Bi2S3O12 in C2/c / hybrid DFT (HSE06) / lattice parameter a 17.53 angstrom / lattice parameter b 6.838 angstrom / c 8.734 angstrom / conventional unit-cell parameter β 102.2 deg [expt.: a = 17.338, b = 6.778, c = 8.31 Å (X-ray powder diffraction, on the paper's own axes)]
ScCuSe2 (11-20) in P3m1, 7.8 Å film / r2SCAN+SOC / ionization energy 5.22 eV
MgCd2ZnTe4 in Pmm2 / DFT-PBEsol / theoretical widest gap in the density of states around E_F 1.126 eV / theoretical gap between the highest occupied and lowest unoccupied levels 1.126 eV
Sn3Ge4C in R3m / revTPSS / V/N 23.9 A^3/atom
perovskite InCrO3 (100), 10.7 Å film / DFT (r2SCAN) (remark: not the ground state) / surface formation energy 1.69 J m-2
SrHN in Cmcm / DFT-PBEsol / theoretical energy gap 1.18 eV
K2Se5 in C2/m, (110) surface, 12.3 Å film / LAK / theoretical energy gap 1.69 eV
Sc2MnTeO8 in Cmmm, neutral O monovacancy (V(O)) (next to 1 Mn and 2 Sc), 24-atom cell / AK13 / total magnetic moment per cell 8 μB / largest local magnetic moment (spin contribution) 3.779 μB
HfTiNiSi3 (010) in Amm2, 7.4 Å film / DFT-PBEsol / theoretical energy gap 0.00 eV
Al11InSb12 in Cm / SOGGA / theoretical energy gap 0.00 eV
Rh3BSn (101) in P4/mbm, 10.2 Å film / SevenNet-0 (machine-learned potential) / surface formation energy 1.72 J m-2
ordered In0.25Ga0.75As0.25Sb0.75 in Cm, neutral Ga monovacancy (V(Ga)) (next to 3 As, 1 Ga, 1 In and 1 Sb), 32-atom cell, from the pure elements / DFT-PBEsol / formation energy 0.53 eV
Cd3Zn4O7 in R3m / hybrid DFT (HSE06) / theoretical widest gap in the density of states around E_F 1.254 eV / theoretical gap between the highest occupied and lowest unoccupied levels 1.254 eV
Au3Al3Se5S in Cm / DFT-PBEsol / Hill-averaged shear modulus G_H 21.71 GPa / E_VRH 59.01 GPa / maximum zone-centre vibrational frequency of the computational cell 411.1 cm⁻¹ / mixing enthalpy with respect to R-3m AuAlS2 and R-3m AuAlSe2 6.501 meV atom⁻¹ / Poisson's ratio from the Hill-averaged bulk and shear moduli 0.359 / speed of sound (longitudinal, polycrystalline) 3.771 km/s
HfTaC2 in R-3m / DFT (LDA) / density of electronic states g(E) within roughly 0.4 eV on either side of the Fermi level 0.275 states/eV per atom
YIrBi (10-10) in P-62m, 13.1 Å film / hybrid DFT (HSE06) / E_vac − E_F 3.15 eV
ordered Si0.75Ge0.25S in Cm / r2SCAN+D3(BJ)-ATM (remark: doubtful: the gap is so narrow that the bands may be inverted) / hole effective mass (harmonic mean over directions) 0.229 mₑ
ThCrS3 in Pnma, (001) surface, 11.7 Å film / hybrid DFT (HSE06) (remark: not the ground state; doubtful: it includes the strain energy of another functional's geometry) / surface formation energy 0.58 J m-2
ScHfSn, (100) film, about 8 Å thick ({110} on the underlying tetragonal axes), with Ti for the outermost Sc / hybrid DFT (HSE06) / theoretical energy gap 0.00 eV
BaAl2Se4 in Cccm / DFT-PBEsol / heat of formation -1.28 eV/atom
Ca2Pt2In3Sn in Cm, Zn substituting for In (next to 5 Ca, 3 In, 3 Pt and 1 Sn), 8.33% Zn / DFT (LDA) / density of electronic states g(E) within roughly 0.4 eV on either side of the Fermi level 0.382 states/eV per atom
La4SnSb2 in I-42d, Ga on the Sn site (Ga(Sn)), 1 in 4 / DFT (r2SCAN) / lattice parameter a 9.717 angstrom / c 9.783 angstrom / average nearest-neighbor distance at the 8-coordinate dopant site 3.310 angstrom / ΔV_atom/V_atom -0.766 %
TaSn4S6Se4 in P3m1, In on the Sn site (In(Sn)) (site 2 of 4), 1 in 12 / DFT (r2SCAN) (remark: doubtful: it includes the strain energy of another functional's geometry) / substitutional energy 0.56 eV
Sr2TiPtO6 in I4/m, Bi on the Pt site (Bi(Pt)), 1 in 4 / DFT-PBEsol / substitutional energy 0.00 eV